Calculated properties

With HSE06, we obtain for a (100)-oriented surface of TaW4 intermetallic in I4/m, no. 87 (10.7 Å thin film) (remark: doubtful: it includes the strain energy of another functional's geometry) an E_surf of 4.04 J/m^2.
Calculations on Sn replacing Ta in orthorhombic LaO4Ta (1 out of 4) with r²SCAN yield a theoretical largest Eg near the Fermi energy of 3.160 eV and a theoretical HOMO-LUMO energy gap ΔEHL of 0.807 eV.
Calculations on a neutral La antisite on the Al site in LaPt3Al2 intermetallic in Cmcm, no. 63 (24-atom host supercell) with PBEsol yield a DOS within ~0.4 eV of EF of 0.456 states/eV per atom.
With WC, we obtain for Hg replacing In (site 3 of 7) in As3In7P4 in Cm, no. 8 (doped with 14.3% mercury) a theoretical HOMO-LUMO energy gap ΔEHL of 0.000 eV.
With HSE06, we obtain for a (100)-oriented surface of tungsten chromium boride (WCrB) in Immm, no. 71 (4.6 Å thin film) a DOS within ~0.2 eV of EF of 0.612 states/eV per atom.
With DD-RSH-CAM, we obtain for Ge replacing P in H6NO4P in I-42d, no. 122 (1 out of 4) (remark: doubtful: the cell's symmetry or starting geometry may have kept it from a lower structure) a maximum spin magnetic moment on a single atom of 0.263 μB.
With HSE06, we obtain for a neutral missing Ge atom in magnesium rhodium aluminum germanide (Mg2RhAl4Ge2) in C2/m, no. 12 (36-atom host supercell) a DOS within ~0.4 eV of EF of 0.204 states/eV per atom.
With PBEsol, we obtain for Sn replacing Ge in lanthanum manganese germanide (LaMnGe) in P4/nmm, no. 129 (1 out of 8) an energy of substitution of 0.69 eV.
With HISS, we obtain for La replacing Y in yttrium indium zirconium telluride (Y3In3ZrTe8) in R-3m, no. 166 (1 out of 6) a theoretical largest Eg near the Fermi energy of 0.250 eV and a theoretical HOMO-LUMO energy gap ΔEHL of 0.250 eV.
With mBEEF, we obtain for a (110)-oriented surface of Mg2NiAg intermetallic in P4/mmm, no. 123 (19.5 Å thin film) a workfunction of 4.09 eV.
With r²SCAN, we obtain for Ti2W2CoPt3Si8 in C2/m a DOS within ~0.4 eV of EF of 0.425 states/eV per atom.
Calculations on a neutral Rh vacancy in RhPd7 in Fm-3m (32-atom cell) with r²SCAN yield a DOS within ~0.4 eV of EF of 1.698 states/eV per atom.
With r2SCAN+D3(BJ), we obtain for Hf3Se4Te2 in C2/m, no. 12 an E_f of -1.35 eV atom⁻¹.
With MACE-MPA-0 (machine-learned potential), we obtain for a (001)-oriented surface of AuCu2 intermetallic in I4_1/amd, no. 141 (5.7 Å thin film) an E_surf of 0.87 J/m^2.
Calculations on As replacing Ge (site 1 of 2) in nickel germanide (Ni2Ge) in P-62m, no. 189 (1 out of 9) with r²SCAN yield an energy of substitution of -0.01 eV.
With PBEsol, we obtain for CeNiAl4 intermetallic in Cmcm, no. 63 a volume of 17.2 Å3/atom. When it is measured, the volume is 18.17 Å³/atom (diffraction).